Crystal & Space group & Functional & Remark & Formation energy [eV/atom] & expt. \\
\hline
Ta2IrGe2 & P4/mbm, tetragonal & vdW-DF2 & doubtful: it includes the strain energy of another functional's geometry & 0.21 & - \\
Ca2In6SiGe & Amm2, orthorhombic & LDA & - & -0.17 & - \\
Pt2CuAl & P2/m, monoclinic & OFR2 & - & -0.49 & - \\
SiBiSe3 & R-3, rhombohedral & PET-OMAD-S+D3(BJ) (machine-learned potential) & - & -0.39 & - \\
VSnS2Se2 & P-3m1, trigonal & rev-vdW-DF2 & - & -0.57 & - \\
WTi2S6 & C2/m, monoclinic & r2SCAN+rVV10 & - & -1.25 & - \\
C10H10I2N2Pd & C2/m, monoclinic & rev-vdW-DF2 & doubtful: it includes the strain energy of another functional's geometry & -0.09 & - \\
Rb2ScSbS4 & P2/m, monoclinic & r2SCAN & - & -1.39 & - \\
ZnSiO3 & Pmma & RPA@r2SCAN & - & -2.44 & ZnSiO3 (phase not stated): formation enthalpy -1260 kJ/mol (298 K) \\
RuNb3C2N2 & P3m1 & SevenNet-l3i5 (machine-learned potential) & - & -0.27 & - \\
Y4AuZn & P4/mmm & MACE-MPA-0 (machine-learned potential) & - & -0.39 & - \\
TiAg & Fd-3m & HSE06 & doubtful: it includes the strain energy of another functional's geometry & 0.20 & TiAg (P4/nmm): formation enthalpy -3.199 kJ/mol (powder, direct synthesis calorimetry) \\
Ba2CdO3 & I4/mmm, tetragonal & HSE06 & - & -2.03 & - \\
Ni3IrPt4 & I4/mmm, tetragonal & r2SCAN & doubtful: it includes the strain energy of another functional's geometry & -0.07 & - \\
In2CdTe2 & P21/m, monoclinic & PBEsol & - & -0.15 & - \\
BaIn & I4/mmm, tetragonal & PBEsol & - & -0.47 & - \\
CrBO4 & I-4, tetragonal & WC & - & -2.00 & - \\
TiSn2S6 & R-3 & r2SCAN+rVV10 & doubtful: it includes the strain energy of another functional's geometry & -0.85 & - \\
CoAg2CuSn2 & Immm & r2SCAN & not the ground state; doubtful: it includes the strain energy of another functional's geometry & 0.19 & - \\
FeAg3F7 & Cmmm, orthorhombic & OFR2 & doubtful: it includes the strain energy of another functional's geometry & -1.47 & - \\
TiCr2RuC2 & P63/mmc, hexagonal & PET-OMat-S (machine-learned potential) & - & -0.30 & - \\
MgSiBi2 & P4/mmm & PBEsol & - & 0.21 & - \\
KGaTe2 & I-42d, tetragonal & r2SCAN & - & -0.81 & - \\
Np2S5 & P42/nmc, tetragonal & r2SCAN & doubtful: it includes the strain energy of another functional's geometry & -1.52 & - \\
NbMn3Pd12 & P4/mmm, tetragonal & r2SCAN & - & -0.41 & - \\
AgAlHBr3 & P1, triclinic & PET-MAD-S 1.6 (machine-learned potential) & - & -0.83 & - \\
AgLi2InF6 & R3, rhombohedral & r2SCAN & - & -2.62 & - \\
Zn8Te3Se5 & Cm, monoclinic & LDA & doubtful: it includes the strain energy of another functional's geometry & -0.39 & - \\
Cu2TiCl6 & R3, rhombohedral & r2SCAN+D3(BJ) & - & -1.29 & - \\
Nb5S2 & I4/mmm, tetragonal & HSE06+D3(BJ) & - & -0.77 & - \\
Sr2CdZnO2Te2 & P3m1, trigonal & HSE06 & - & -1.66 & - \\
KAg2PSe4 & I222, orthorhombic & SevenNet-l3i5 (machine-learned potential) & - & -0.40 & - \\